Computed values

Within PET-OMAD-S (machine-learned potential), monoclinic K$_2$PtTeSe (No. 12) is found to have an average volume per atom of 29 Å^3/atom. monoclinic Sr$_3$Au$_4$Cu$_2$ (No. 12) was studied in r2SCAN, where its average volume per atom equals 24 Å^3/atom. Within r2SCAN, L10 AuCu (No. 123) is found to have an average volume per atom of 15 Å^3/atom. When it is measured, the volume is 14.39 Å³/atom (diffraction). Within PBEsol, tetragonal TiWRu$_3$CoNi$_2$ (No. 115) is found to have an average volume per atom of 13 Å^3/atom. Within HSE06, hexagonal VIr$_3$ (No. 194) is found to have an average volume per atom of 14 Å^3/atom. When VIr3 (Pm-3m) is measured, the volume is 13.85 Å³/atom (diffraction). V6CrMo4In (Imm2) was studied in r2SCAN, where its average volume per atom equals 14 Å^3/atom. cubic AlSb (No. 216) was studied in HSE06, where its average volume per atom equals 29 Å^3/atom. As measured, it has a volume of 28.86 Å³/atom (diffraction). monoclinic ordered Mg$_{0.5}$Zn$_{0.25}$Cd$_{0.25}$Te$_{0.25}$Se$_{0.75}$ (No. 8) was studied in PBEsol, where its average volume per atom equals 27 Å^3/atom. Within SevenNet-l3i5 (machine-learned potential), Ba4Ag4ZnCoO4Se4 (Cmmm) is found to have an average volume per atom of 21 Å^3/atom. rhombohedral In$_3$S (No. 166) was studied in HSE06, where its average volume per atom equals 26 Å^3/atom. orthorhombic Ag$_3$AuAl$_2$ (No. 38) was studied in r2SCAN, where its average volume per atom equals 16 Å^3/atom. Within LDA, orthorhombic ordered Hf$_{0.5}$Ti$_{0.5}$Ag (No. 35) is found to have an average volume per atom of 17 Å^3/atom. Rh4NiZn (C2/m) was studied in r2SCAN+rVV10, where its average volume per atom equals 13 Å^3/atom. Within SevenNet-l3i5 (machine-learned potential), orthorhombic ordered Mn$_2$Ga$_{0.5}$Al$_{0.5}$ (No. 65) (remark: doubtful: it relaxed to a cell whose proportions differ from the given one's by over 8%) is found to have an average volume per atom of 12 Å^3/atom. Within r2SCAN, TiTaPtAl3 (Amm2) is found to have an average volume per atom of 16 Å^3/atom. monoclinic ordered In$_{0.5}$Ga$_{0.1}$Al$_{0.4}$P$_{0.6}$Sb$_{0.4}$ (No. 8) was studied in PBEsol, where its average volume per atom equals 26 Å^3/atom. Within r2SCAN, monoclinic CdHg$_6$SeTe$_4$S$_2$ (No. 8) is found to have an average volume per atom of 32 Å^3/atom. Within PET-OMAD-S (machine-learned potential), LuSc5Ru4Al2 (I4/mmm) is found to have an average volume per atom of 17 Å^3/atom. Within MACE-MPA-0 (machine-learned potential), tetragonal Fe$_7$Co (No. 139) is found to have an average volume per atom of 12 Å^3/atom. monoclinic Ba$_2$SnTe$_3$ (No. 15) was studied in HSE06, where its average volume per atom equals 41 Å^3/atom. triclinic LiC$_2$HO$_2$ (No. 2) was studied in CHGNet 0.3.0+D3(BJ) (machine-learned potential), where its average volume per atom equals 10 Å^3/atom. In the lab, LiC2HO2 (P-1) shows a volume of 9.79 Å³/atom (120 K, diffraction). monoclinic Sc$_2$Ta$_3$C$_4$ (No. 12) was studied in r2SCAN, where its average volume per atom equals 13 Å^3/atom. Within PBEsol, orthorhombic HfVZrCrN$_4$ (No. 25) is found to have an average volume per atom of 10 Å^3/atom. monoclinic Pd$_3$Ni$_2$ (No. 15) was studied in MEAM (force field), where its average volume per atom equals 13 Å^3/atom.